Computed values

Compound, Space group, System, Functional, Theoretical band gap [eV], measured
HgZn3Te4, Amm2, "-3% uniaxial strain along [010], other dimensions held", HSE06@PBE, 1.54, -
orthorhombic TaNbCN, Pmn2₁, -, PW91, 0.00, -
orthorhombic YScIn₂N₄, Pmmm, "62% unlike-species pairs, Pmm2 ordering", GGA-PBE, 0.00, -
rhombohedral BaAl₂HfO₆, R32, pressurized to 4.5 GPa, HSE06@PBE, 5.02, -
P-gold(I) bromide, -, (001)-plane biaxial strain: -1.2%, HSE, 2.08, -
sodium sulfate-V, -, (001)-plane biaxial strain: +1.5%, AM05, 5.33, -
tetragonal ordered Cd₀.₅Zn₀.₅Se, P4̄m2, in the unit cell of CdZnS₂, HSE, 2.18, "unstrained Cd0.5Zn0.5Se (alloy, F-43m): band gap 2.1 eV (experimental value quoted from Adachi's 2009 compilation)"
tetrataenite (NiFe), -, pressurized to 20 GPa, GGA-PBEsol, 0.00, -
Zr2AlN, P63/mmc, -, revPBE, 0.00, -
TlReS4, I41/amd, -, SCAN, 0.82, -
beta-lead dioxide, -, uniaxially strained by -2% along [001], GGA-PBE, 0.00, "unstrained PbO2 (β, P42/mnm): optical gap 1.7 eV"
trigonal Mg₃CdZn₂Te₆, P3m1, -, GGA-PBEsol, 1.10, -
GeSiO4, P63, -1% biaxial strain in the (0001) plane, HSE06@PBE, 6.15, -
Al4PSb3, Pmm2, +2% biaxial strain in the (001) plane, GGA-PBEsol, 0.57, -
orthorhombic silicon disulfide, -, -, GW (G0W0 from PBE), 4.36, -
monoclinic aluminum niobate, -, sheared by +5.4% between the [001] and [010] axes, GW (G0W0 from PBE), 5.66, -
L12 LaPd3, Pm-3m, -, SCAN, 0.00, "band gap 0 eV (a metal, no gap)"
AlGa3N2Sb2, Cm, -, rev-vdW-DF2, 0.00, -
cubic barium hexaboride, Pm3̄m, (111)-plane biaxial strain: +3%, GGA-PBEsol, 0.00, -
monoclinic MgZn₆O₇, C2/m, uniaxially strained by -2.4% along [010], GGA-PBE, 1.20, -
cubic tantalum monoboride, Fm3̄m, -, rev-vdW-DF2, 0.00, "TaB (Cmcm): band gap 0 eV (a metal, no gap)"
cubic perovskite cesium cadmium fluoride, Pm3̄m, (001)-plane biaxial strain: -0.8%, GGA-PBE, 3.24, -
GaB5As6, Pmm2, -1% uniaxial strain along [001], r²SCAN, 0.53, -
monoclinic TiPt₂NiSi₄, Pm, uniaxially strained by -1% along [010], DFT-LDA, 0.00, -